First-principles data

Task: estimate the r2SCAN+U result for monoclinic NiCoF6 (space group P2_1/c).
Answer: calculated smallest direct band-gap energy Eg,dir 1.62 eV

Q: What does DD-RSH-CAM give for tetragonal CaB2S4 (space group I-4)?
A: The offset of the lowest direct gap above the band gap calculated with DD-RSH-CAM is 0.22 eV.

Task: estimate the r2SCAN result for monoclinic ZnV2O6 (zinc metavanadate) (space group C2).
Answer: V/N 22.0 Å³ per atom

When BaMg2 (P63/mmc) is measured, the volume is 34.04 Å³/atom (293 K, diffraction).
Q: What does r2SCAN give for cubic BaMg2 (space group Fd-3m)?
A: The V/N is 34.3 Å³ per atom.

Q: What does r2SCAN give for tetragonal RbCrI2F2 (space group P4/mmm)?
A: The magnetisation μ_0M computed with the r²SCAN functional is 0.00 T.

Q: What does r2SCAN+rVV10 give for monoclinic WBr2F (space group C2/m)?
A: The net magnetization is 0.00 Bohr magnetons per atom.

Q: What does r2SCAN give for GdMgZn2 (space group Fm-3m)?
A: The largest atomic magnetic moment is 7.15 μ_B, the spontaneous magnetization is 0.00 T, the absolute spin polarisation at the Fermi level is 0.0 % and the lowest energy among non-FM spin configurations, referenced to FM is -34 meV per magnetic atom.

Task: estimate the HSEsol result for orthorhombic Cs2AgIBr2 (space group Cmc2_1).
Answer: V/N 48.3 Å³ per atom

Q: What does r2SCAN+U give for trigonal BiMnOsO6 (space group P312)?
A: The net magnetization is 0.00 Bohr magnetons per atom.

Q: What does PBE give for changchengite (BiIrS)?
A: The net magnetization is 0.00 Bohr magnetons per atom.

Task: estimate the r2SCAN result for SrAlGeH (space group P3m1) (element: H).
Answer: calculated band gap after complete H removal 0.00 eV

Q: What does r2SCAN give for CuMnFeSe3 (space group C222)?
A: The V/N is 22.6 Å³ per atom.

Q: What does r2SCAN give for LiFe3Co3P4 (space group P-6m2)?
A: The largest atomic magnetic moment is 2.17 μ_B, the spontaneous magnetization is 0.00 T, the absolute spin polarisation at the Fermi level is 0.0 % and the lowest energy among non-FM spin configurations, referenced to FM is -86.1 meV per magnetic atom.

Q: What does r2SCANh give for monoclinic Ac4BiO4Br (space group C2/m)?
A: The V/N is 24.9 Å³ per atom.

Measurements on AgBr (Fm-3m) find a density of 6.5 g/cm³ (NaCl structure). Measurements on AgBr (phase not stated) find a smallest direct gap of 4.44 eV (4.2 K, exciton peak plus binding energy, optical absorption).
Task: estimate the HSE06 result for rock-salt silver bromide (space group Fm-3m).
Answer: calculated smallest direct band-gap energy Eg,dir 3.68 eV, crystallographic density Dx 6.27 g/cc and signed distance to the hull of all other phases (positive above) 35 meV/atom

Task: estimate the HSE06 with spin-orbit coupling result for CaAuP (space group P63/mmc).
Answer: calculated band gap Eg 0.00 eV